Rb12SiTe3F10 in Im-3m by hybrid DFT (HSE06) → net magnetic moment μ 0.00 μ_B/atom
GeAs in P-1 by hybrid DFT (HSE06) → calculated E_g^dir 1.89 eV [measured: GeAs (monoclinic layered, C2/m): band gap = 0.8 eV (single crystal, 77 K, scanning tunnelling spectroscopy)]
LaTa7O19 in P-6c2 by DFT (r2SCAN) → incompressibility 201 GPa
Mg4Co2Rh5As3P3 in P4/mmm by DFT (r2SCAN) → maximum local magnetic moment 0.74 Bohr magnetons, saturation magnetic polarisation J_s 0.00 T, magnitude of the spin polarisation of the Fermi-level density of states 0.00 %, energy of the lowest non-ferromagnetic order relative to the ferromagnetic state -8 meV per magnetic atom
LuTiSi (0 0 1) surface in P4/nmm by DFT (r2SCAN) → electron work function 2.88 eV
Zr3TeSe in I4mm by r2SCAN+rVV10 → V/N 23.4 Å3/atom
Lu2MoO6 in C2/c by DD-r2SCANH with spin-orbit coupling → calculated E_gap 3.86 eV
MoSn15Ge8Si7As in P1 by DFT (r2SCAN) → maximum local magnetic moment 1.89 Bohr magnetons, saturation magnetic polarisation J_s 0.00 T, energy of the lowest non-ferromagnetic order relative to the ferromagnetic state -10 meV per magnetic atom
RbLa2InGeTe2 (10-16) surface in P63/mmc by r2SCAN+rVV10 → specific surface energy 0.54 J m-2
Hg3As4O12I2 in C2/c by r2SCAN+rVV10 → minimum site-exchange energy of two unlike atoms 6.09 eV
Ti2Mo2Au6N3 in R-3m by DFT (r2SCAN) → calculated E_gap 0.00 eV
ordered AlSb0.5P0.5 in I-42d, H_i by the study of a defect in HSE06 (with r2SCAN's lattice and size correction) → donor level below the CBM (HSE06) 0.97 eV, HSE06 defect acceptor level above the VBM 0.85 eV, HSE06 trap depth of the deepest defect level, relative to the nearest band edge 0.85 eV, E_f(H_i⁺, E_F = E_VBM) from HSE06 referenced to H2(g) 1.03 eV
FeB in Pnma by DFT (PBEsol) → maximum local magnetic moment 1.13 Bohr magnetons, saturation magnetic polarisation J_s 0.84 T, magnitude of the spin polarisation of the Fermi-level density of states 79 %, energy of the lowest non-ferromagnetic order relative to the ferromagnetic state 30 meV per magnetic atom [measured: ordered moment = 1.1 μB (for Fe, 4 K, magnetisation), saturation moment per atom = 0.56 μB (extrapolated to 0 K)]
CaMoO4 in Ia-3d by r2SCAN+U → net magnetic moment μ 0.00 μ_B/atom
Sn2TeI2 in Pnma, H_i by the study of a defect (r2SCAN+rVV10, against HSE06's band edges) → defect formation enthalpy at mid-gap E_F under the growth conditions most favourable to the defect 1.22 eV
Cu2O in C2/m by r2SCAN+U+rVV10 → G-modulus 11 GPa, modulus of elasticity in tension 31 GPa [measured: Cu2O (Pn-3m): shear modulus = 10.3 GPa (single crystal, ultrasonic); Cu2O (cuprite, Pn-3m): Young's modulus = 30.12 GPa]
Zr8Ni7RuSi8 in Pm by DFT (r2SCAN) → net magnetic moment μ 0.00 μ_B/atom
Ca2Mo3O8 in R-3m by HSE06 (on a learned potential's structures, which DFT didn't relax again where its forces were small, with any size correction from that potential's own relaxations, and in HSE06's lattice) → HSE06-calculated migration energy E_m of Cu_i along the easiest route 3.04 eV
Ta2V3S8 in C2/m, (11-1) surface by DFT (r2SCAN) → adsorption energy of the undissociated H2 molecule with the r²SCAN meta-GGA -0.21 eV
Ca2PbY2O4(BO3)2 in P21/c by DFT (r2SCAN) → calculated E_gap 2.88 eV
Rb2Y3BO4N2 in R-3m by PBEsol, at the ground state's structure → estimated E_C − E_5d(Ce³⁺) 0.48 eV
Ni3Pt5P3 in I41md by DFT (r2SCAN) → V/N 13.9 Å3/atom
AcB6 in Cmmm by DFT (r2SCAN) → formation enthalpy 0.15 eV per atom
chalcopyrite ZnSnN2 (1 1 0) surface by DFT (r2SCAN) → E_vac − E_VBM 5.52 eV